According to hybrid DFT (HSE06), ScHOSe (P2₁/m) has a computed band gap of 2.32 eV.
At the HSE12s level, MoAsP (Pmn2₁) shows an energy of mixing from MoAs2 and MoP2 in the P-6m2 structure of 10.02 meV/atom.
At the DFT (r2SCAN) level, zinc-blende CdSe (F-43m) (+1% uniaxial strain along [110]) shows an energy relative to the unstrained cell of 0.321 meV/atom and a uniaxial stress, positive in tension of 0.432 GPa.
At the rVV10 level, ZrPt₂Se₄Te₂ (P3m1) shows a formation energy of -0.58 eV per atom.
According to DFT-LDA, α-cristobalite GeO₂ (P4₁2₁2) has a formation energy of -1.88 eV per atom. Experimentally, GeO2 (phase not stated) has a formation enthalpy of -538 kJ/mol, or -1.86 eV/atom (298 K).
According to EV93, ordered ReS₁.₂₅Se₀.₇₅ (P3m1) (in the W₄S₅Se₃ lattice) has a magnetic moment of 0.21 μB per atom.
At the hybrid DFT (HSE06) level, Ru₂Pt (P6̄2m) shows a density of states within about 0.2 eV of the Fermi level of 0.940 states/eV per atom.
At the DFT (PBEsol) level, TiAg₃ (P6₃/mmc) (+2% biaxial strain parallel to (0001)) shows a magnetic moment of 0.23 μB per atom.
At the r2SCANh level, TeO₂ (Fdd2) shows a computed smallest direct gap of 5.173 eV. In the lab, TeO2 (alpha-TeO2 (paratellurite), P41212) shows a smallest direct gap of 3.79 eV (powder, diffuse reflectance spectroscopy).
At the r2SCAN+D3(BJ)-ATM level, 3R-NbS₂ shows a density of states within about 0.2 eV of the Fermi level of 0.925 states/eV per atom and a mean Fermi velocity of 2.164 10⁵ m/s.
At the MACE-MPA-0 (machine-learned potential) level, Cs₂BaSn₂Te₄ (C2/m) shows a formation energy of -0.94 eV per atom.
According to DFT (PBEsol), La₂Ag₂O₅ (C2/m) ((100) plane strained biaxially by -4.5%, remaining dimensions unchanged) (remark: without LO-TO splitting) has a highest zone-center phonon of 664 cm⁻¹.